[DFT (PBEsol)] y-Y2Si2O7, uniaxial ε_[100] = +2%, ε_⊥ = 0: electron effective mass = 0.47 electron masses
[PET-MAD-S 1.6 (machine-learned potential)] Cu2SnS3 (Cc), -2% biaxial strain in the (001) plane: volume = 19 Å³ per atom; vs experiment: unstrained Cu2SnS3 (Cc): volume = 20.11 Å³/atom (diffraction)
[DFT (r2SCAN)] orthorhombic Mo2RhPt (Pmm2), ε_biax = -0.8% in the (100) plane: density of states within about 0.2 eV of the Fermi level = 0.800 states/eV per atom
[DFT-LDA] SnGeSe2 (Pmc21), +0.5% biaxial strain in the (001) plane: volume = 24 Å³ per atom
[DFT (PBEsol)] BaCaNb2O6 (P4/mmm): lattice constant a = 4.033 Å, lattice constant c = 8.055 Å, density = 5.821 g/cm³, mean distance to the nearest neighbour = 2.166 Å
[DFT (PBEsol)] tetragonal ordered Cd0.5Hg0.5Te (P-4m2), ε_biax = +1% in the (100) plane: volume = 35 Å³ per atom
[AM05] cubic La2ScInO6 (Fm-3m): calculated band gap = 2.5 eV
[revPBE] hexagonal MoNbN2 (P-6m2): density of states within about 0.2 eV of the Fermi level = 0.473 states/eV per atom, mean Fermi velocity = 3.826 10⁵ m/s